At the PET-OMat-S (machine-learned potential) level, orthorhombic Fe1 Mn5 Sn2 in Amm2 (-1.2% biaxial strain in the (010) plane) shows an average volume per atom of 13.7 Å3/atom.

According to optB88-vdW, monoclinic ordered Ge0.5Sn0.5S0.75Se0.25 in Pm (at 6 GPa) has an average volume per atom of 22.1 Å3/atom.

At the MACE-MPA-0 (machine-learned potential) level, orthorhombic Au1 Cu1 Sn2 in Imm2 (-1% uniaxial strain along [010]) shows an average volume per atom of 21.6 Å3/atom.

At the GGA-PBEsol level, rock salt HoAs (+3% biaxial strain in the (110) plane) (remark: not the ground state) shows an average volume per atom of 24.5 Å3/atom. In the lab, unstrained HoAs (Fm-3m) shows a volume of 24.00 Å³/atom (diffraction).

At the MACE-MPA-0 (machine-learned potential) level, Li2TaNbO6 in Fm-3m shows an average volume per atom of 12.6 Å3/atom.

According to PET-OMAD-S (machine-learned potential), Ge9Si in R3m has an average volume per atom of 22.5 Å3/atom.

At the r²SCAN level, monoclinic ordered Mg0.4Zn0.6O in Cm (-0.5% biaxial strain in the (001) plane) shows an average volume per atom of 11.8 Å3/atom.

At the rev-vdW-DF2 level, monoclinic Mn1 P1 Te3 in C2/m (-2% biaxial strain in the (001) plane) shows an average volume per atom of 25.7 Å3/atom.